First-principles data

Formula	Symmetry	Case	Method	Remark	Result	experiment
rhombohedral ordered Na0.5Li0.5TaO3	R3	-	MACE-MPA-0 (machine-learned potential)	-	shear modulus (Hill average) 70.68 GPa; Young's modulus (Hill average) 172.7 GPa; elastic constant C11 200.7 GPa; elastic constant C12 41.08 GPa; elastic constant C13 60.79 GPa; elastic constant C33 206.3 GPa	-
Cs2IBr	Fm-3m	-	r2SCAN meta-GGA	-	shear modulus (Hill average) 6.62 GPa; Young's modulus (Hill average) 17.06 GPa; elastic constant C11 26.29 GPa; elastic constant C12 6.99 GPa; elastic constant C44 5.12 GPa	-
VNbCO	R3m	-	PET-OMAD-S (machine-learned potential)	-	shear modulus (Hill average) 74.30 GPa; Young's modulus (Hill average) 200.8 GPa; elastic constant C11 353.2 GPa; elastic constant C12 164.3 GPa; elastic constant C13 166.7 GPa; elastic constant C33 320.2 GPa	-
Zr3GeO8	Cmmm	on the lattice of Sn3GeO8	DFT (PBE)	-	shear modulus (Hill average) 99.14 GPa; Young's modulus (Hill average) 259.4 GPa; Poisson's ratio (Hill average) 0.308; longitudinal speed of sound in a polycrystal 8.042 km/s; transverse speed of sound in a polycrystal 4.234 km/s	-
trigonal ordered Mg2Ge0.5Si0.5O4	P3m1	-	SevenNet-0 (machine-learned potential)	-	shear modulus (Hill average) 55.48 GPa; Young's modulus (Hill average) 141.8 GPa; elastic constant C11 150.7 GPa; elastic constant C12 71.18 GPa; elastic constant C13 61.15 GPa; elastic constant C33 304.8 GPa	-
monoclinic Co3Ge2NiSi2	Pm	-	PET-OMat-S (machine-learned potential)	-	shear modulus (Hill average) 69.56 GPa; Young's modulus (Hill average) 182.9 GPa	-
trigonal Se2Sn3Te	P-3m1	-	DFT (PBEsol)	doubtful	shear modulus (Hill average) 31.91 GPa; Young's modulus (Hill average) 79.83 GPa; elastic constant C11 94.90 GPa; elastic constant C12 26.19 GPa; elastic constant C13 40.60 GPa; elastic constant C33 75.86 GPa	-
hexagonal NbP	P63/mmc	-	PET-MAD-S 1.6 (machine-learned potential)	-	shear modulus (Hill average) 112.4 GPa; Young's modulus (Hill average) 276.6 GPa; energy relative to the I41md structure 61.70 meV/atom; Poisson's ratio (Hill average) 0.230; longitudinal speed of sound in a polycrystal 7.049 km/s; transverse speed of sound in a polycrystal 4.174 km/s	-
rhombohedral C2MnO6Zn	R-3	-	DFT (PBEsol)	-	shear modulus (Hill average) 49.97 GPa; Young's modulus (Hill average) 131.7 GPa; elastic constant C11 234.1 GPa; elastic constant C12 105.8 GPa; elastic constant C13 79.26 GPa; elastic constant C33 139.1 GPa	-
orthorhombic CoFe2Pt	Cmcm	-	EAM (force field)	-	shear modulus (Hill average) 82.94 GPa; Young's modulus (Hill average) 223.2 GPa; Poisson's ratio (Hill average) 0.346; longitudinal speed of sound in a polycrystal 5.184 km/s; transverse speed of sound in a polycrystal 2.518 km/s; elastic Debye temperature 372.1 K	-
hexagonal GeNi3Pt3Si2	P-6	-	PET-OMat-S (machine-learned potential)	-	shear modulus (Hill average) 54.51 GPa; Young's modulus (Hill average) 149.3 GPa; elastic constant C11 257.5 GPa; elastic constant C12 161.0 GPa; elastic constant C13 166.3 GPa; elastic constant C33 224.4 GPa	-
tetragonal FeRuSi2Y2	P-4m2	-	PET-OMat-S (machine-learned potential)	-	shear modulus (Hill average) 51.88 GPa; Young's modulus (Hill average) 131.1 GPa; elastic constant C11 186.1 GPa; elastic constant C12 56.36 GPa; elastic constant C13 61.27 GPa; elastic constant C33 117.6 GPa	-
rhombohedral ordered InTe0.5Se0.5	R3m	-	PBE+D3(BJ)	-	shear modulus (Hill average) 13.49 GPa; Young's modulus (Hill average) 34.39 GPa; elastic constant C11 56.19 GPa; elastic constant C12 17.83 GPa; elastic constant C13 14.13 GPa; elastic constant C33 33.22 GPa	-
tetragonal AlBa2O6Ta	P4/mmm	-	DFT (PBEsol)	-	shear modulus (Hill average) 114.8 GPa; Young's modulus (Hill average) 281.9 GPa; elastic constant C11 343.8 GPa; elastic constant C12 105.3 GPa; elastic constant C13 106.3 GPa	-
antifluorite Mg2Sn	Fm-3m	-	r²SCAN+SOC	doubtful	shear modulus (Hill average) 31.97 GPa; Young's modulus (Hill average) 77.83 GPa; elastic constant C11 80.10 GPa; elastic constant C12 28.72 GPa; elastic constant C44 37.01 GPa; Poisson's ratio (Hill average) 0.217	shear modulus = 34.2 GPa (Voigt average from measured stiffnesses), C11 = 82.4 GPa (300 K), C12 = 20.8 GPa (sound velocities), C44 = 36.6 GPa (sound velocities)
monoclinic ordered TiSi0.75Ge0.25	P2/m	-	SevenNet-l3i5 (machine-learned potential)	doubtful	shear modulus (Hill average) 24.56 GPa; Young's modulus (Hill average) 68.56 GPa; Poisson's ratio (Hill average) 0.396; longitudinal speed of sound in a polycrystal 5.435 km/s; transverse speed of sound in a polycrystal 2.256 km/s; elastic Debye temperature 308.2 K	-
monoclinic ordered W0.25Mo0.75N	P2/m	-	PET-OMAD-S (machine-learned potential)	-	shear modulus (Hill average) 202.9 GPa; Young's modulus (Hill average) 510.7 GPa; Poisson's ratio (Hill average) 0.258; longitudinal speed of sound in a polycrystal 7.475 km/s; transverse speed of sound in a polycrystal 4.267 km/s; elastic Debye temperature 659.0 K	-
HFeSe2	Pnnm	-	PET-OMat-S (machine-learned potential)	-	shear modulus (Hill average) 68.88 GPa; Young's modulus (Hill average) 170.6 GPa	-
Mn2ZrTiO6	R3	-	SevenNet-l3i5 (machine-learned potential)	-	shear modulus (Hill average) 49.64 GPa; Young's modulus (Hill average) 133.9 GPa; elastic constant C11 252.3 GPa; elastic constant C12 136.3 GPa; elastic constant C13 95.18 GPa; elastic constant C33 194.3 GPa	-
spinel Hf3N4	-	-	PET-OMat-S (machine-learned potential)	-	shear modulus (Hill average) 79.04 GPa; Young's modulus (Hill average) 210.6 GPa; elastic constant C11 278.0 GPa; elastic constant C12 175.5 GPa; elastic constant C44 105.7 GPa; Poisson's ratio (Hill average) 0.333	-
SrAl2TiO6	P4/mmm	on the lattice of SrAl2HfO6	DFT (PBEsol)	-	shear modulus (Hill average) 122.0 GPa; Young's modulus (Hill average) 300.3 GPa; elastic constant C11 344.5 GPa; elastic constant C12 136.6 GPa; elastic constant C13 91.30 GPa	-
trigonal AlGaInP3	P3m1	-	GFN1-xTB (tight binding)	-	shear modulus (Hill average) 33.06 GPa; Young's modulus (Hill average) 85.87 GPa; elastic constant C11 119.1 GPa; elastic constant C12 48.63 GPa; elastic constant C13 42.43 GPa; elastic constant C33 135.8 GPa	-
monoclinic S8SnTiZr2	C2/m	-	PET-MAD-S 1.6 (machine-learned potential)	-	shear modulus (Hill average) 27.78 GPa; Young's modulus (Hill average) 69.27 GPa; Poisson's ratio (Hill average) 0.247; longitudinal speed of sound in a polycrystal 4.762 km/s; transverse speed of sound in a polycrystal 2.760 km/s; elastic Debye temperature 320.8 K	-
monoclinic Ga3In3P4Sb2	Cm	-	PET-MAD-S 1.6+D3(BJ) (machine-learned potential)	-	shear modulus (Hill average) 33.14 GPa; Young's modulus (Hill average) 84.66 GPa; Poisson's ratio (Hill average) 0.277; Vickers hardness (empirical estimate) 5.004 GPa; longitudinal speed of sound in a polycrystal 4.616 km/s; transverse speed of sound in a polycrystal 2.562 km/s	-
ScLaBiFeO6	R3	-	SevenNet-l3i5+D3(BJ) (machine-learned potential)	-	shear modulus (Hill average) 60.08 GPa; Young's modulus (Hill average) 141.3 GPa; elastic constant C11 195.0 GPa; elastic constant C12 66.96 GPa; elastic constant C13 24.16 GPa; elastic constant C33 92.69 GPa	-
L12 NiPt3	Pm-3m	-	PET-OMat-S (machine-learned potential)	not the ground state	shear modulus (Hill average) 74.65 GPa; Young's modulus (Hill average) 201.5 GPa; elastic constant C11 295.3 GPa; elastic constant C12 187.8 GPa; elastic constant C44 93.00 GPa	-
orthorhombic Cl4Li2Mn	Cmmm	-	PET-OMat-S (machine-learned potential)	-	shear modulus (Hill average) 12.24 GPa; Young's modulus (Hill average) 31.28 GPa	-
orthorhombic Li3PS3Se	Amm2	-	MACE-MPA-0+D3(BJ) (machine-learned potential)	-	shear modulus (Hill average) 11.96 GPa; Young's modulus (Hill average) 32.21 GPa; highest zone-centre vibration of the computed cell 522.0 cm⁻¹; energy relative to the Cm order 2.342 meV/atom	-
trigonal ordered Ga0.75Al0.25P0.125As0.875	P3m1	-	GFN1-xTB (tight binding)	-	shear modulus (Hill average) 29.40 GPa; Young's modulus (Hill average) 74.95 GPa; elastic constant C11 101.5 GPa; elastic constant C12 39.42 GPa; elastic constant C13 24.50 GPa; elastic constant C33 119.1 GPa	-
trigonal AsGa3PSb	P3m1	-	PET-OMat-S (machine-learned potential)	-	shear modulus (Hill average) 33.79 GPa; Young's modulus (Hill average) 84.14 GPa; elastic constant C11 102.8 GPa; elastic constant C12 30.73 GPa; elastic constant C13 28.76 GPa; elastic constant C33 113.1 GPa	-
zinc-blende SiGe	F-43m	-	DFT (PBE)	-	shear modulus (Hill average) 55.30 GPa; Young's modulus (Hill average) 133.1 GPa; energy relative to the Imm2 structure 5.87 meV/atom	-
Ge3C	P3m1	-	PET-OMAD-S (machine-learned potential)	-	shear modulus (Hill average) 16.78 GPa; Young's modulus (Hill average) 47.57 GPa; elastic constant C11 145.0 GPa; elastic constant C12 49.21 GPa; elastic constant C13 74.16 GPa; elastic constant C33 195.4 GPa	-